Simulation summary

formula; symmetry; system; functional; remark; atomic volume [Å³/atom]; measured
orthorhombic Pb4SnSe2Te3; No. 44; +4.5% equibiaxial strain in (010); DFT (PBEsol); -; 33.7; -
HfGa2-type TiAl2; -; -; EAM (force field); -; 17.1; TiAl2 (Cmmm): volume = 16.09 Å³/atom (diffraction)
Fe2CoPt; P-6m2; -; EAM (force field); -; 12.0; -
hexagonal Ti4PbC2Se; No. 187; -; HSE06 hybrid DFT; -; 14.2; -
CaPb2S3; P-3m1; -; OFR2; -; 24.9; -
rhombohedral In2Al5Sb6As; No. 160; -4.5% equibiaxial strain in (0001); HSE06 hybrid DFT; -; 28.0; -
Zr2CoNi3Ge3; Amm2; -1% biaxial strain in the (001) plane; DFT (PBEsol); -; 13.8; -
monoclinic LiLu2NbO6; No. 14; -1.6% equibiaxial strain in (010); SevenNet-l3i5 (machine-learned potential); -; 11.8; -
triclinic C12H12Cl4N2Pt; No. 2; -; r2SCAN+D3(BJ); -; 11.4; volume = 11.68 Å³/atom (173 K, diffraction)
ZnSb2O6; C2/m; at 20 GPa; r2SCAN meta-GGA; -; 10.7; ZnSb2O6 (P42/mnm) at ambient pressure: volume = 11.19 Å³/atom (diffraction)
CoNi4Cu3; P2/m; -1% biaxial strain in the (001) plane; HISS; doubtful; 11.8; -
monoclinic Cu2ZnGeTe3Se; No. 8; ordered Cm structure with 50% unlike-atom pairs; DFT (PBEsol); -; 25.3; -
hexagonal WC; P-6m2; +3% uniaxial strain along [11-20]; HSE06 hybrid DFT; -; 10.5; unstrained WC (P-6m2): volume = 10.32 Å³/atom (diffraction)
orthorhombic RbLi2BrCl2; No. 71; -1.6% uniaxial strain parallel to [010]; HSE06 hybrid DFT; -; 24.7; -
triclinic BeAg2SiTe3S; No. 1; -; DFT (PBEsol); -; 24.8; -
Eu; P63/mmc; -; DFT (PBEsol); -; 38.1; Eu (Im-3m): volume = 47.13 Å³/atom (5 K, diffraction)
orthorhombic LaYO3; No. 74; -; PET-OMat-S (machine-learned potential); -; 15.7; -
tetragonal LuNb2Al4; No. 139; +3% equibiaxial strain in (001); PET-MAD-S 1.6 (machine-learned potential); -; 18.7; -
monoclinic RuO4; No. 15; -2% equibiaxial strain in (001); HSE06+D3; -; 15.9; -
orthorhombic Co3Cu3Al2; No. 38; +1.5% equibiaxial strain in (001); DFT (PBEsol); -; 11.5; -
Hf2GaC; R3m; at 4 GPa; r2SCAN meta-GGA; -; 15.8; -
orthorhombic FeNi5; No. 65; +4.5% uniaxial strain parallel to [001]; DFT (PBEsol); -; 10.7; -
tetragonal RePd5Ge; No. 123; -; PET-OMat-S (machine-learned potential); -; 15.8; -
hexagonal ordered Hf0.5Ti0.5As0.5Sb0.5; No. 186; -; PET-OMAD-S (machine-learned potential); -; 20.3; -
rhombohedral BaCu2Si; No. 160; -; HISS; -; 22.1; -
orthorhombic NiCu5; No. 65; -; MEAM (force field); -; 11.6; -
CoPt7; I4/mmm; +0.8% biaxial strain in the (001) plane; SOGGA; -; 14.5; -
orthorhombic Si2CGe; No. 35; -; MACE-MPA-0 (machine-learned potential); -; 15.3; -
rhombohedral Mg3VRh4; No. 166; -; SevenNet-0 (machine-learned potential); -; 14.8; -
trigonal Ga4NP3; No. 156; 3 GPa; r2SCAN meta-GGA; -; 17.5; -
hexagonal UNi6Ge6; No. 191; -; DFT (PBEsol); -; 13.6; -
rhombohedral PdNi5Te6Se2; No. 160; -; DFT (PBEsol); -; 20.5; -